Calculated properties

rVV10 predicts that C₁₂Br₈N₄S₂ (space group C2/m, No. 12) has a volume of 18.2 Å³ per atom.
Experimentally, unstrained SnSb2Te4 (R-3m) has a volume of 31.94 Å³/atom (diffraction). rev-vdW-DF2 predicts that SnSb₂Te₄ (space group R3̄m, No. 166) (uniaxial [11̄00] strain of +0.75%) has a volume of 32.7 Å³ per atom.
rev-vdW-DF2 gives Ge7SiC8 (space group R3m) (at 0.5 GPa) a volume of 12.4 Å³ per atom.
DFT (PBEsol) predicts that ordered Mg₀.₂₅Zn₀.₇₅O (space group Pm, No. 6) (uniaxial [001] strain of -0.75%) has a volume of 11.8 Å³ per atom.
DFT (r2SCAN) predicts that Mo₅CoPd₃Pt (space group Pmm2, No. 25) has a volume of 14.7 Å³ per atom.
Experiment gives CuMnO2 (C2/m) a volume of 11.38 Å³/atom (diffraction). DFT (PBEsol) gives CuMnO₂ (space group P1̄, No. 2) a volume of 11.2 Å³ per atom.
PET-OMat-S (machine-learned potential) gives CrPd2 (space group P21/m) (+2.4% biaxial strain in the (001) plane) a volume of 15.3 Å³ per atom.
DFT (PBEsol) gives LuAgS₂ (space group I4₁md, No. 109) (at 1.5 GPa) a volume of 19.9 Å³ per atom.
SevenNet-l3i5 (machine-learned potential) predicts that Fe₃Pd₈ (space group C2/m, No. 12) has a volume of 14.6 Å³ per atom.
DFT (PBEsol) gives TaV₂Nb₂Si₁₀ (space group I4/mmm, No. 139) a volume of 13.7 Å³ per atom.
DFT (PBEsol) gives RuPt₂NiAl₄ (space group Cmmm, No. 65) (biaxial ε∥ = +1%, (010) plane) a volume of 13.5 Å³ per atom.
DFT (r2SCAN) gives Pt3Cu3Ga2 (space group Pmmm) a volume of 13.6 Å³ per atom.
MACE-MPA-0 (machine-learned potential) gives Ta₃CrW₂C₃ (space group P3m1, No. 156) a volume of 12.7 Å³ per atom.
rigid-ion Morse (force field) gives BaZrTi₂O₇ (space group C2, No. 5) a volume of 15.2 Å³ per atom.
r2SCAN+rVV10 gives TiNb3S8 (space group P-3m1) a volume of 19.5 Å³ per atom.
rVV10 gives C₁₀H₁₂P₂O₄ (space group P1̄, No. 2) a volume of 10.4 Å³ per atom.
TM predicts that ReNi₇ (space group Fm3̄m, No. 225) (remark: doubtful) has a volume of 11.0 Å³ per atom.
hybrid DFT (HSE06) gives PbHg2ZnS4 (space group R3m) a volume of 26.4 Å³ per atom.
DFT (r2SCAN) gives Hf₂Si₅C₇ (space group R3m, No. 160) a volume of 11.9 Å³ per atom.
DFT (PBEsol) predicts that V₄ZnC₂As (space group P6̄m2, No. 187) (uniaxial [112̄0] strain of -0.75%) has a volume of 11.6 Å³ per atom.
AM05 predicts that CsCl-type TiAl has a volume of 15.7 Å³ per atom.
PET-OMAD-S (machine-learned potential) gives W₆Si₃C₂N (space group P2, No. 3) a volume of 12.8 Å³ per atom.
In experiments on ZrO (Fm-3m), the volume is 12.33 Å³/atom (diffraction). DFT (PBEsol) predicts that hexagonal ZrO has a volume of 12.5 Å³ per atom.
DFT (r2SCAN) predicts that NiPtCu12 (space group P-1) has a volume of 11.7 Å³ per atom.
DFT-LDA gives Tl5Sn3 (space group P4/mmm) a volume of 27.0 Å³ per atom.
PET-OMat-S (machine-learned potential) predicts that CaFe₂Si₂ (space group I4/mmm, No. 139) (uniaxial [001] strain of -1%) has a volume of 15.3 Å³ per atom.
r2SCAN+D3(BJ)-ATM gives Ta5W4Al (space group P4/mmm) a volume of 16.7 Å³ per atom.
GFN1-xTB (tight binding) predicts that Ti₃VN₄ (space group Cmmm, No. 65) has a volume of 8.5 Å³ per atom.
DFT (PBEsol) gives HgZnSe2 (space group P-4m2) (Pm order with 67% unlike pairs) a volume of 25.5 Å³ per atom.
DFT (r2SCAN) gives TiVGe4 (space group F222) (+1.6% biaxial strain in the (001) plane) a volume of 15.5 Å³ per atom.
LDA+U predicts that ScFeO₃ (space group P4mm, No. 99) has a volume of 11.6 Å³ per atom.
hybrid DFT (HSE06) gives ordered Na₂CuP₀.₅Sb₀.₅ (space group Amm2, No. 38) a volume of 22.4 Å³ per atom.